Calculated properties

SevenNet-l3i5 (machine-learned potential) gives rhombohedral PdAu2Al4 [R-3m, rhombohedral] an elastic stiffness constant C11 of 102.0 GPa, an elastic stiffness constant C12 of 102.2 GPa, an elastic stiffness constant C13 of 91.96 GPa, an elastic stiffness constant C33 of 177.9 GPa and an elastic stiffness constant C44 of 33.26 GPa. GGA-PBEsol predicts that trigonal BeZn2SeTe2 [P3m1, trigonal] has a lowest optical phonon frequency at Γ (imaginary shown as negative) of 39.03 cm^-1. GGA-PBEsol predicts that GdInS2 [R-3m] has an a-axis length of 3.962 Å, a unit-cell parameter c of 22.08 Å, a crystallographic density D_x of 5.579 g/cc and a mean nearest-neighbor separation of 2.847 Å. r2SCAN+D3(BJ) gives monoclinic HfV2SnS8 [P2/m, monoclinic] (at the lattice parameters of TiV2SnS8) a D(E) averaged from about 0.4 eV below to about 0.4 eV above E_F of 0.367 states/eV per atom, a DOS spin polarization near E_F of 80.26 % and a largest atomic spin magnetic moment of 1.203 μ_B. HSE06+D3 gives CSe2 [Pnma] an atomic volume of 33.3 Å3/atom. GGA-PBEsol predicts that hexagonal InGaSe3 [P6_3/mmc, hexagonal] (at the lattice parameters of InGaS3) has a D(E) averaged from about 0.2 eV below to about 0.2 eV above E_F of 0.044 states/eV per atom. r²SCAN gives trigonal Ta3Si5C8 [P3m1, trigonal] a D(E) averaged from about 0.4 eV below to about 0.4 eV above E_F of 0.253 states/eV per atom. MACE-MPA-0 (machine-learned potential) predicts that Sc5Rh4Cu [P4/mmm] (+4.5% shear strain between [100] and [001]) has a strain-induced change in total energy of 5.325 meV/atom and a shearing stress (τ) of 2.247 GPa. HSE03 predicts that orthorhombic Mo5Ni6Al [Immm, orthorhombic] (at the lattice parameters of Fe5Ni6Al) has a D(E) averaged from about 0.4 eV below to about 0.4 eV above E_F of 0.630 states/eV per atom. SCAN0 gives tetragonal Rb2CaMgSb2 [P-4m2, tetragonal] a calculated lowest direct band-gap energy E_dir of 2.702 eV. PBEsol+DMFT gives rhombohedral MgAg2Mn2O6 [R-3, rhombohedral] a calculated energy band gap of 1.85 eV. DFT-LDA gives D022 ZrAl3 [I4/mmm, tetragonal] an atomic volume of 16.9 Å3/atom. r²SCAN gives NaSbS2 [P4/mmm] an energy difference ΔE with respect to the C2/m phase of 112.5 meV/atom. MACE-MPA-0+D3(BJ) (machine-learned potential) gives orthorhombic C3H7NO2Te [P2_12_12_1, orthorhombic] (remark: doubtful: it relaxed to a cell whose proportions differ from the given one's by over 8%) a Voigt–Reuss–Hill shear modulus of 8.95 GPa, a Hill Young's modulus E_H of 23.86 GPa and a VRH Poisson's ratio of 0.333. GGA-PBEsol predicts that rhombohedral TlIF6 [R-3m, rhombohedral] has an electron effective mass of 1.31 m_e. HSE gives delafossite LaCuO2 [R-3m, rhombohedral] ((11-20) biaxial strain, ε = +3%) a calculated lowest direct band-gap energy E_dir of 4.042 eV, a strain-induced change in total energy of 19.54 meV/atom and an avg. in-plane stress (+ = tension) of 5.616 GPa. GGA-PBEsol gives rhombohedral CaFeBi2O6 [R3, rhombohedral] a largest atomic spin magnetic moment of 1.614 μ_B. r²SCAN gives tetragonal ordered Sn0.5Ge0.5As [I-42d, tetragonal] (remark: doubtful: it relaxed to a cell whose proportions differ from the given one's by over 8%) a formation enthalpy of 0.16 eV atom⁻¹. PBEsol+SOC predicts that tetragonal MgMnSe2 [P-4m2, tetragonal] (at p = 3 GPa) has a calculated energy band gap of 0.47 eV. HSE gives tetragonal PtCoGeSi [P4mm, tetragonal] (at the lattice parameters of PtTiGeSi) (remark: doubtful: differences from other cells or methods may come from unequal k-meshes, smearings or other settings) an elastic stiffness constant C44 of 37.99 GPa. HSE gives Ru12AlSi3 [P4/mmm] a formation enthalpy of 0.05 eV atom⁻¹. RPA@r2SCAN gives rhombohedral CaLaPTe [R3m, rhombohedral] (remark: doubtful: it includes the strain energy of another functional's geometry) a formation enthalpy of -1.72 eV atom⁻¹. vdW-DF3-opt1 gives hexagonal WSi2 [P6222] (-1% uniaxial strain along [0001]) an atomic volume of 13.5 Å3/atom. As measured, unstrained WSi2 (I4/mmm) has a volume of 13.48 Å³/atom (diffraction). LAK predicts that rhombohedral Rb4CdAs2 [R-3m, rhombohedral] (remark: doubtful: it includes the strain energy of another functional's geometry) has a formation enthalpy of -0.53 eV atom⁻¹.